Computed values

cubic perovskite Cl3CsSn
functional: r2SCAN+rVV10, corrected for spin-orbit coupling
energy of formation: -1.69 eV per atom

CsCu2I3 (Cmcm)
functional: LAK
energy of formation: -0.75 eV per atom

Ga2GeS6Sn (Fdd2), structure relaxed with r2SCAN+rVV10
functional: G0W0@r2SCAN
calculated least direct gap: 2.56 eV

AlLiO2 (P41212)
functional: BEEF-vdW
longitudinal speed of sound: 8.19 km/s
transverse speed of sound: 4.66 km/s
Debye temperature: 696 K
measured: AlLiO2 (phase not stated): Debye temperature = 676 K (calorimetric, low-temperature heat capacity)

AgHf (P4/nmm)
functional: PBE+D3
volume: 19.0 Å³ per atom

CuNb2Se12Tl3 (P21/c)
functional: B3LYP
remark: it relaxed far from the starting structure
calculated least direct gap: 2.29 eV

H3PO4 (P21/c)
functional: PBEsol
volume: 10.5 Å³ per atom
measured: volume = 9.12 Å³/atom (295 K, diffraction)

Ti3AlC2 (P63/mmc)
functional: B3LYP
isotropic shear modulus: 135 GPa
isotropic Young's modulus: 318 GPa
isotropic Poisson's ratio: 0.177
elastic constant C11: 376 GPa
elastic constant C12: 76.3 GPa
elastic constant C13: 67.1 GPa
measured: shear modulus = 124 GPa, Young's modulus = 301 GPa (polycrystal, coarse-grained), Poisson's ratio = 0.2

K3NaSn3Se8 (P4/nbm)
functional: MS2
lattice constant a: 8.199 Å
lattice constant c: 13.818 Å

Cu3CdTi4O12 (Im-3)
functional: LDA
lattice constant a: 7.289 Å
measured: a = 7.384 Å (ceramic)

Fe2GeO4 (Fd-3m), on the r2SCAN+U structure
functional: G0W0@HSE06
calculated band gap: 2.55 eV
measured: optical gap = 2.3 eV (spinel, single crystal, approximate, optical absorption edge)

YCd4O(BO3)3 (Cm)
functional: rev-vdW-DF2
energy of formation: -2.15 eV per atom